According to PBEsol, VMoC2 (space group R3m) has a Debye temperature from elastic constants of 843.3 K.

At the SevenNet-0 (machine-learned potential) level, Mg$_4$Hg$_2$S$_3$Se$_3$ (space group No. 156) shows a bulk elastic modulus of 47 GPa.

According to HISS, ZnAl4Sb4S (space group R3m) (+3.38% shear strain between [0001] and [1-100]) has a calculated min. direct gap of 1.366 eV, an energy difference ΔE with respect to the unstrained lattice of 2.837 meV atom⁻¹ and a shear component of the stress tensor of 0.969 GPa.

At the v2-sregTM level, NbWSiGe (space group No. 25) shows a calculated energy band gap of 0.00 eV.

According to EAM (force field), Pd$_5$CuTi$_2$ (space group No. 139) ((001) biaxial strain, ε = -2.4%) has an average volume per atom of 15.2 Å³/atom.

At the HSE03 level, Au$_2$Ni$_4$MnMgN$_2$ (space group No. 139) (remark: not the ground state; doubtful) shows an average volume per atom of 12.1 Å³/atom.

According to r2SCAN+rVV10, ordered Hf$_{0.5}$Zr$_{0.5}$SeTe (space group No. 164) ((0001) biaxial strain, ε = +1%) has a calculated energy band gap of 0.00 eV.

At the HLE16 level, ordered Cs$_{0.75}$Rb$_{1.25}$Se (space group No. 6) shows an effective mass of electrons of 0.41 mₑ.

According to HSE06, MnSr$_2$O$_3$ (space group No. 71) has an average volume per atom of 14.8 Å³/atom.

According to rigid-ion Morse (force field), scheelite-type ZrSiO$_4$ (at a pressure of 10 GPa) has an average volume per atom of 9.6 Å³/atom. As measured, ZrSiO4 (I41/a) at ambient pressure has a volume of 9.81 Å³/atom (diffraction).

At the SevenNet-0 (machine-learned potential) level, MgGaAlSeSTe2 (space group P1) shows an average volume per atom of 28.5 Å³/atom.

At the revTPSS level, Al$_3$B$_2$P$_3$As$_2$ (space group No. 160) ((0001) biaxial strain, ε = +1.5%) shows a calculated energy band gap of 0.60 eV.

At the PBEsol level, NbAlMg$_4$O$_8$ (space group No. 216) shows a bulk elastic modulus of 158 GPa.

According to HSE06, Ga$_2$MgSiO$_6$ (space group No. 87) has a calculated energy band gap of 1.97 eV.

At the GFN1-xTB (tight binding) level, TiS$_2$ (space group No. 141) (remark: doubtful: it relaxed to a cell whose proportions differ from the given one's by over 8%) shows a calculated min. direct gap of 0.619 eV.

At the rSCAN level, TaLiNa$_2$S$_4$ (space group No. 111) (-1% uniaxial strain parallel to [100]) shows a calculated min. direct gap of 3.631 eV.

At the LDA level, Hg5SeTe4 (space group R3m) shows an average volume per atom of 32.7 Å³/atom.

At the MN15-L level, HgSiAsH (space group No. 156) (constrained to the HgSiPH lattice) shows a calculated min. direct gap of 1.688 eV.

According to HSE06, Au$_4$MnHf (space group No. 12) (remark: without LO-TO splitting) has a maximum zone-center phonon frequency (no LO-TO splitting) of 186 cm^-1.

According to r2SCAN-L, Ga$_4$ZrSc (space group No. 216) has an average volume per atom of 17.1 Å³/atom.

According to OFR2, Sc2SnSb (space group R-3m) has a heat of formation of -0.76 eV/atom.

At the HSE06 level, Ta2Nb2GeSi (space group P4mm) shows an average volume per atom of 16.6 Å³/atom.

According to PBEsol, Li$_2$PtCa (space group No. 123) has a basal-plane resistivity scaling figure of merit (ρ$_{0λ}$) of 24.33 10⁻¹⁶ Ω m², a ρ × λ parallel to the c axis of 11.65 10⁻¹⁶ Ω m², a Voigt-Reuss-Hill Poisson ratio ν$_{VRH}$ of 0.282, a longitudinal wave velocity of the polycrystalline aggregate of 3.539 km s⁻¹, a polycrystalline transverse sound velocity of 1.950 km s⁻¹ and a Debye temperature from elastic constants of 243.5 K.

At the optB86b-vdW level, Pb3Se2Te (space group P21/m) shows a calculated min. direct gap of 0.523 eV.